C2 Fe1 N2 S2 (C2/m, monoclinic), +1.5% uniaxial strain along [100] by rVV10 (remark: not the ground state) => net magnetization 0.57 μ_B/atom
ordered AlP$_{0.8}$As$_{0.2}$ (I$\bar{4}$, tetragonal) by GFN1-xTB (tight binding) => lowest zone-centre optic mode frequency (negative when imaginary) 115.2 cm⁻¹
Au2 Ba1 O2 Se2 Sn1 (C2, monoclinic) by PBEsol => hole effective mass (harmonic mean over directions) 0.698 m0, polycrystalline shear modulus in the Voigt-Reuss-Hill approximation 5.46 GPa, Young's modulus E in the Hill approximation 14.52 GPa, Poisson's ratio from the Hill-averaged bulk and shear moduli 0.330, longitudinal wave speed c$_L$ in a polycrystal 1.761 km/s
ordered HgS$_{0.6}$Te$_{0.4}$ (Imm2, orthorhombic) by PBEsol => polycrystalline shear modulus in the Voigt-Reuss-Hill approximation 14.89 GPa, Young's modulus E in the Hill approximation 40.65 GPa, Poisson's ratio from the Hill-averaged bulk and shear moduli 0.365, longitudinal wave speed c$_L$ in a polycrystal 2.987 km/s, S-wave velocity of the polycrystalline material 1.377 km/s, elastic Debye temperature θ$_D$ 151.0 K
GeS$_2$ (germanium disulphide) (I4$_1$/amd, tetragonal) by r2SCAN => cell volume per atom 21.1 Å³ per atom; vs experiment: GeS2 (I-42d): volume = 22.88 Å³/atom (diffraction)
PtSi3C3Sn (Pm) by HSE06 => cell volume per atom 13.5 Å³ per atom
Au1 Ba1 Sr3 Zn1 (Pmm2, orthorhombic) by r2SCAN (remark: doubtful: the cell and its end members may not have kept one structure) => enthalpy of mixing ΔH$_{mix}$ from the P4/mmm end members Sr$_4$ZnAu and Ba$_4$ZnAu 1.492 meV atom⁻¹
C4 Ge3 Pb1 (P$\bar{6}$m2, hexagonal) by r2SCAN+rVV10 => density ρ 5.701 g/cc, mean distance to the closest neighbouring atom 1.947 Å, cell length a 3.372 Å, c-axis lattice parameter 14.00 Å, ⟨d⟩ from the Pb site to its 3 NNs 1.947 Å